First-principles data

Q: What does HSE give for Sr3SiO [Pnma] (+0.75% shear strain between [100] and [010])?
A: The calculated direct band gap is 0.840 eV.
As measured, Sr3SiO (Pnma) has an optical gap of 0.84 eV (from a Tauc plot for a direct gap, at room temperature, by diffuse reflectance, on a pressed powder).